DFT results

Calculations on Sr4As2O (space group I4/mmm) with DFT-PBEsol yield a mean atomic volume of 26.7 Å3/atom.
Calculations on the (100) facet of Nb4Fe4Si7 (space group I4/mmm) with DFT-r2SCAN yield a work function of 4.90 eV.
Calculations on Cr2Ru (space group Fd-3m) with DFT-PBEsol yield a shear modulus G of 136 GPa and a modulus of elasticity of 354 GPa.
Calculations on Sc3GaC (space group Pm-3m) with DFT-r2SCAN yield a volumetric mass density of 4.04 g/cm^3, a signed distance to the hull of all other phases (positive above) of -154 meV per atom, a cohesive energy (E_coh) of 5.29 eV/atom and a DOS at the Fermi level of 0.07 per eV per atom.
Calculations on ZrNi6Si6 (space group P6/mmm) with DFT-r2SCAN yield a mean atomic volume of 12.1 Å3/atom.
Calculations on AgIn5S8 (space group F-43m) with TASK yield a theoretical offset of the lowest direct gap above the band gap from the TASK meta-GGA of 0.03 eV.
Calculations on Pt2Ge3 (space group Pnma) with r2SCAN+rVV10 yield a magnetization M of 0.00 Bohr magnetons per atom.
With DFT-r2SCAN, we obtain for AsHS2 (space group Pna2_1) a mean atomic volume of 21.2 Å3/atom.
Calculations on the (10-10) facet of ordered Sr0.75Ca0.25Si2 (space group R32) with DFT-r2SCAN yield a specific surface energy of 0.79 J/m2.
With DFT-r2SCAN, we obtain for SrAl4O7 (space group C2/c) a BTE-calculated LTC along the a axis at 600 K using r2SCAN of 3.90 W/mK, a b-axis κl at T = 600 K obtained by solving the BTE with the r²SCAN functional of 3.83 W/mK, a phonon thermal conductivity along the c axis at 600 K from r2SCAN Boltzmann transport calculations of 5.87 W/mK, a r2SCAN BTE mean free path Λ50 at 50% thermal conductivity accumulation at 600 K of 18.8 nm, a mean κ_lat at 600 K with no phonon–isotope scattering (r2SCAN phonon BTE) of 4.56 W/mK and a four-phonon scattering fraction for heat-carrying modes at 600 K from the Boltzmann transport equation with r2SCAN of 10.8 %.
Calculations on Fe5Pt4 (space group I4/mmm) with r2SCAN+DMFT at 600 K with a fixed double counting, paramagnetic, with an assumed rate for phonons yield a DMFT-calculated specific electrical resistance at 600 K of 75 uOhm cm and a DMFT Seebeck coefficient at 600 K of -4.7 uV/K.
With r2SCAN, static, by perturbation theory, we obtain for C4H7AsO2S2 (space group P2_12_12_1) a static powder d_eff of 2.13 pm/V and a max. static d_eff (all polarizations parallel) of 2.91 pm/V.
Calculations on MnGa2 (space group P4/mmm) with DFT-r2SCAN yield a maximum on-site magnetic moment of 2.54 Bohr magnetons, a saturation magnetisation μ_0M_s of 0.00 T, an unsigned degree of spin polarisation at EF of 0.00 % and an energetic preference for ferromagnetism over the lowest-lying alternative ordering of -30 meV per magnetic atom.
With AMSET without the carriers' screening of phonons (r2SCAN's bands fitted to HSE06's, with spin-orbit coupling), we obtain for Cu2BeSnTe4 (space group I-4) an electrical conductivity σ computed with AMSET for 10¹⁹ cm⁻³ hole doping at 600 K of 177 S/cm and a hole mobility at p = 10¹⁹ cm⁻³ and 600 K (AMSET) of 110 cm² V⁻¹ s⁻¹.
Calculations on hafnium oxysulfide (space group P2_13) with r2SCAN with the gap of HSE06, with independent particles yield a film extinction coefficient at 193 nm of 1.80 and a Re(ñ) of the film at 193 nm of 3.02.
Calculations on the (30-31) facet of CaCu5-type SrPt5 with r2SCAN+rVV10 yield a specific surface energy of 1.88 J/m2.
With DFT-HSE06, we obtain for CuGa3P2Se2 (space group Fmm2) a theoretical direct band gap of 1.56 eV.
With DFT-r2SCAN, we obtain for ScCrMn (space group Amm2) a maximum on-site magnetic moment of 3.61 Bohr magnetons, a saturation magnetisation μ_0M_s of 0.00 T and an unsigned degree of spin polarisation at EF of 0.00 %.
Calculations on yttrium pyrogermanate (space group P-1) with DFT-r2SCAN yield a mean atomic volume of 12.8 Å3/atom. Experimentally, Y2Ge2O7 (P41212) has a volume of 13.02 Å³/atom (diffraction).
Calculations on BaAg2Sn2 (space group I4/mmm) with Meep, on r2SCAN+rVV10 yield a wire-grid PER at 248 nm of 22.4 dB and a wire grid polarizer transmission (248 nm) of 44 %.
With G0W0@r2SCAN, we obtain for KIrSi (space group P4/nmm) an inelastic lifetime τ of 2 eV electrons in the G0W0 approximation of 8.2 fs, a mean free path for inelastic scattering of 2 eV electrons at the G0W0 level of 3.6 nm, a mean free path for inelastic scattering of 5 eV electrons at the G0W0 level of 0.6 nm, a τh at 2 eV (G₀W₀) of 7.8 fs and an inelastic mean free path (IMFP) of 2 eV holes from G₀W₀ of 2.44 nm.
With DFT-r2SCAN, we obtain for the (100) facet of Ta5Ga3 (space group I4/mcm) a work function of 3.68 eV.
Calculations on HfGeTe3 (space group Pnma) with HSE06+D3 yield a magnetization M of 0.00 Bohr magnetons per atom.
Calculations on ordered CuAlTe1.5S0.5 (space group C2) with DD-r2SCANH with spin-orbit coupling yield a smallest vertical gap relative to the band gap Eg, both from DD-r2SCANH of 0.00 eV.
With r2SCAN+rVV10, we obtain for HgGa4Sb4Te (space group R3m) a r2SCAN BTE mean free path Λ50 at 50% thermal conductivity accumulation at 300 K of 24.4 nm, a mean κ_lat at 300 K with no phonon–isotope scattering (r2SCAN phonon BTE) of 3.24 W/mK and a four-phonon scattering fraction for heat-carrying modes at 300 K from the Boltzmann transport equation with r2SCAN of 24.6 %.
With DFT-PBEsol, we obtain for Sm3NiSi2 (space group Pnma) a shear modulus G of 38 GPa and a modulus of elasticity of 97 GPa.
Calculations on KNd2S3 (space group P6_3/mmc) with DFT-r2SCAN yield a bulk modulus of 53 GPa.
Calculations on CaFe3Al9 (space group C2/m) with DFT-r2SCAN yield a magnetization M of 0.39 Bohr magnetons per atom.
Calculations on Nb3Co (space group Pm-3n) with DFT-r2SCAN yield a bulk modulus of 187 GPa.
Calculations on MgHgSe2 (space group Pmn21) (gap: own, wavelength: 589, thickness: 500) with r2SCAN with independent particles and HSEsol's gap, where absorption reaches 1 per μm (remark: by direct transitions alone, 0.14 eV above the indirect gap) yield an optical absorption edge taken at α = 1 μm⁻¹ of 1.41 eV.
Calculations on Ba2Al2O5 (space group Pbca) with DFT-HSE06 yield a theoretical direct band gap of 5.56 eV, a theoretical band gap with SOC of 5.51 eV, a volumetric mass density of 4.90 g/cm^3 and a signed distance to the hull of all other phases (positive above) of 60 meV per atom.
With DFT-r2SCAN, we obtain for scandium tellurate (space group P321) a BTE-calculated LTC along the a axis at 300 K using r2SCAN of 6.90 W/mK, a b-axis κl at T = 300 K obtained by solving the BTE with the r²SCAN functional of 6.90 W/mK, a phonon thermal conductivity along the c axis at 300 K from r2SCAN Boltzmann transport calculations of 7.87 W/mK, a r2SCAN BTE mean free path Λ50 at 50% thermal conductivity accumulation at 300 K of 62.8 nm, a mean κ_lat at 300 K with no phonon–isotope scattering (r2SCAN phonon BTE) of 7.30 W/mK and a four-phonon scattering fraction for heat-carrying modes at 300 K from the Boltzmann transport equation with r2SCAN of 2.4 %.